Calculated properties

- mazorite (Ba$_{3}$P$_{2}$O$_{8}$): r2SCAN meta-GGA volume 14.7 Å³ per atom [experimental value: volume = 14.64 Å³/atom (diffraction)]
- Mg$_{2}$ZnAs$_{2}$ in P3m1, -0.75% biaxial strain in the (0001) plane: PET-MAD-S 1.6 (machine-learned potential) volume 19.9 Å³ per atom
- Lu$_{4}$CS$_{3}$ in I4/mmm: r2SCAN+SOC volume 18.4 Å³ per atom
- Al$_{6}$P$_{5}$As in P$\bar{4}$m2, +0.8% uniaxial strain along [001]: r2SCAN meta-GGA volume 20.9 Å³ per atom
- Cd$_{3}$Zn$_{3}$SeTe$_{5}$ in P3m1, at 1.5 GPa: Stillinger-Weber (force field) volume 29.1 Å³ per atom
- HfRh$_{2}$Zn in Fm$\bar{3}$m: DFT (PBEsol) volume 14.9 Å³ per atom
- CsNdS$_{2}$ in P6$_{3}$/mmc, at 1 GPa: PET-OMat-S (machine-learned potential) volume 30.8 Å³ per atom
- Ca$_{2}$CuO$_{3}$ in Immm: DFT-LDA volume 11.8 Å³ per atom [experimental value: volume = 12.56 Å³/atom (diffraction)]